rigid-ion Morse (force field) gives ZrGeO4 (Pmn21) a shear modulus (Hill average) of 120.8 GPa, a Young's modulus (Hill average) of 315.3 GPa, a Poisson's ratio (Hill average) of 0.305, a longitudinal speed of sound in a polycrystal of 8.700 km/s, a transverse speed of sound in a polycrystal of 4.606 km/s and an elastic Debye temperature of 687.6 K.
GGA-PBEsol gives Hg3Mg3SeTe5 (P3m1) a volume of 33 Å³/atom.
r²SCAN gives Sc2O3 (R-3c) (-1% axial strain in the [1-100] direction) a computed smallest direct gap of 4.857 eV. When unstrained Sc2O3 (Ia-3) is measured, the band gap is 5.9 eV (single crystal).
GGA-PBEsol predicts that Sn5C3 (P-43m) has a density of 6.522 g/cm³, a mean distance to the nearest neighbour of 2.320 Å, a lattice constant a of 5.432 Å and a mean distance from the C site to its 4 nearest neighbours of 2.279 Å.
GFN1-xTB (tight binding) predicts that Si5Ge3 (P-43m) (-1.5% axial strain in the [110] direction) has an energy relative to the unstrained cell of 1.836 meV/atom and a uniaxial stress, positive in tension of -1.719 GPa.
vdW-DF-cx gives Mg2Zn3CdO6 (Cm) (+3% uniaxial strain along [010], other dimensions held) a computed smallest direct gap of 1.291 eV.
GGA-PBE predicts that Ni2CuSn (Amm2) (strained +2.25% in shear between [010] and [001]) has a computed band gap of 0.0 eV.
LAK gives Cr (Im-3m) an elastic Debye temperature of 620.3 K. In experiments on it, the Debye temperature is 630 K (compiled low-temperature limit).
GGA-PBEsol gives Fe2PdNi (P3m1) (at 15 GPa) a lattice constant a of 2.503 Å, a lattice constant c of 7.912 Å, a density of 10.71 g/cm³, a mean distance to the nearest neighbour of 2.360 Å, a shortest distance from Pd to its first shell of neighbours of 2.503 Å and a longest distance from Pd to its first shell of neighbours of 2.584 Å.
SevenNet-0 (machine-learned potential) predicts that Fe5CoPtMn (P4/mmm) has a formation energy of -0.1 eV/atom.
r2SCAN+rVV10 predicts that BaAl4 (I4/mmm) has a density of states within about 0.2 eV of the Fermi level of 0.243 states/eV per atom.
HSE06@PBE gives GaAlN2 (R3m) (+3% biaxial strain in the (11-20) plane) a computed smallest direct gap of 3.402 eV.
GGA-PBEsol gives NbWSi4 (C2/m) (biaxially strained by -3% in the (001) plane, cell otherwise fixed) a density of states within about 0.2 eV of the Fermi level of 0.258 states/eV per atom, an energy relative to the unstrained cell of 44.29 meV/atom and a mean in-plane stress, positive in tension of -17.95 GPa.
GGA-PBEsol predicts that TiRu (Pm-3m) (on the lattice of TiFe) has a density of states within about 0.2 eV of the Fermi level of 0.262 states/eV per atom and a mean Fermi velocity of 7.956 10⁵ m/s.
GGA-PBEsol gives WO3 (P4/nmm) (+0.75% axial strain in the [001] direction) (remark: doubtful) a hole mass (harmonic mean over directions) of 1.641 m_e.
PET-OMAD-S (machine-learned potential) predicts that Nb3AsP2 (C2) has a shear modulus (Hill average) of 87.02 GPa, a Young's modulus (Hill average) of 223.0 GPa, a Poisson's ratio (Hill average) of 0.281, a longitudinal speed of sound in a polycrystal of 6.328 km/s, a transverse speed of sound in a polycrystal of 3.492 km/s and an elastic Debye temperature of 458.6 K.